First-principles data

Task: estimate the HSE06 result for cubic AgBC4N4 (silver tetracyanoborate) in P-43m, cubic.
Answer: V/N 19.4 Å3/atom

Task: estimate the PBEsol result for Fe4Co3Mn in I4/mmm.
Answer: V/N 11.0 Å3/atom

Q: What does PBEsol give for y-yttrium disilicate?
A: The V/N is 12.7 Å3/atom.
In experiments on Y2Si2O7 (P21/m), the volume is 12.79 Å³/atom (diffraction).

Q: What does EAM (force field) give for Mo6Co7 in R-3m?
A: The V/N is 13.6 Å3/atom.
Experimentally, Mo6Co7 (R-3m) has a volume of 12.90 Å³/atom (diffraction).